Calculations on monoclinic LaGdCuTiO6 (space group P2_1) with r2SCAN+U, with HSE06's ε∞ yield a wavenumber of the highest vibrational mode at the Brillouin zone center with TO–LO splitting of 749 cm^-1 and a largest principal refractive index of 2.25.
Calculations on trigonal Nb3I8 (space group P3m1) with r2SCAN+D4 yield a crystal density of 5.83 g/cc and an energy relative to the most stable decomposition products of 8 meV/atom. Experiment gives Nb3I8 (β, R-3m) a density of 6.171 g/cm³ (X-ray density).
Calculations on rhombohedral CoAl(BO3)2 (space group R-3) with r2SCAN+U yield an elastic shear modulus of 156 GPa and an E of 383 GPa.
With r2SCAN+U, we obtain for monoclinic Cs6MnHfO6 (space group P2_1) an average volume per atom of 25 Å³ per atom.
With HSE06+D3, we obtain for zinc-blende BP (space group F-43m) a calculated Eg^dir of 4.40 eV, a crystal density of 3.08 g/cc and an energy relative to the most stable decomposition products of -342 meV/atom. Experiment gives it a density of 2.97 g/cm³ (cubic, theoretical density). Experiment gives BP (F-43m) a smallest direct gap of 4.25 eV (film, photo- and electroreflectance).
With HSE06, we obtain for orthorhombic Tl3VO4 (space group Imm2) a calculated Eg^dir of 3.41 eV.
With HSE06, we obtain for triclinic Cs4TlZr7Ti4Nb7O42 (space group P1) a magnetization M of 0.0 Bohr magnetons per atom.
With r2SCAN, we obtain for tetragonal Ti3Mo5Rh2 (space group P4/mmm) an average volume per atom of 15 Å³ per atom.